Computed values

Co3Cu3V2 (space group C2/m), uniaxial [001] strain of -3% | PET-OMat-S (machine-learned potential) | volume per atom: 11 A^3/atom
cubic perovskite barium iridate | GGA-PBEsol (remark: doubtful) | total magnetic moment per atom: 0.0 Bohr magnetons per atom [experiment: BaIrO3 (9-layer polytype, C2/m): saturation moment per atom = 0.006 μB (5 K, magnetisation)]
boron thiophosphate (space group I222), under biaxial strain of +3.6% in the (001) plane, other dimensions fixed | rev-vdW-DF2 | softest optical mode frequency at q = 0 (negative if unstable): 74.25 cm-1
ordered Cd0.25Zn0.75O (space group Cm) | GGA-PBEsol | calculated min. direct gap: 0.294 eV [experiment: Cd0.25Zn0.75O (alloy, P63mc): band gap = 2.46 eV (film, near-band-edge luminescence)]
Cd2Mg2Se3Te (space group P3m1) | DFT-LDA | C13: 36.50 GPa | C33: 75.90 GPa | C44: 12.24 GPa
Ga2IrMn (space group P4/mmm) | GGA-PBEsol | DOS near EF (about ±0.2 eV): 0.387 states/eV per atom | average electron speed at the Fermi level: 5.626 10⁵ m/s | degree of spin polarisation around EF: -12.64 % | largest single-site spin moment (m_max): 2.393 μB
AsBGaN (space group Pmn21) | PET-MAD-S 1.6 (machine-learned potential) | ΔHf: -0.3 eV/atom
Cd2MgSe4Zn (space group Cm) | MACE-MPA-0+D3(BJ) (machine-learned potential) | ΔHf: -0.8 eV/atom
AuCu5I6 (space group P3m1) | GGA-PBEsol | a: 4.246 angstrom | c lattice constant: 21.21 angstrom | theoretical density: 6.397 g/cm3 | mean nearest-neighbour distance: 2.594 angstrom | shortest Cu–neighbor distance in the first coordination shell: 2.573 angstrom | longest Cu–X distance (X = first-shell neighbor): 2.599 angstrom
Pb2GeSe3 (space group P3m1), P3m1 order with 17% unlike pairs | GGA-PBEsol | ΔHf: -0.4 eV/atom
antimony triselenide (space group Pnma), under biaxial strain of +1.5% in the (100) plane, other dimensions fixed | HSE06@PBE | calculated energy gap: 1.3 eV [experiment: unstrained Sb2Se3 (orthorhombic, Pnma): band gap = 1.2 eV]
CuLiO6Pt2 (space group R32) | r²SCAN (remark: doubtful: it includes the strain energy of another functional's geometry) | ΔHf: -0.7 eV/atom
AlLaN3Sc (space group P3m1) | r²SCAN | ΔHf: -1.4 eV/atom
Br4MgMn, nanosheet | GGA-PBEsol | electron affinity (EA): 4.3 eV
AsBrGa2 (space group R3m), under biaxial strain of +1% in the (0001) plane, other dimensions fixed | rev-vdW-DF2 (remark: without LO-TO splitting) | highest phonon wavenumber at q = 0 (without LO–TO splitting): 259 cm-1
sodium scandium tetrafluoride (space group P-6), under biaxial strain of +2% in the (11-20) plane, other dimensions fixed | DFT-LDA (remark: doubtful) | harmonic mean of the directional hole effective masses: 6.096 m_0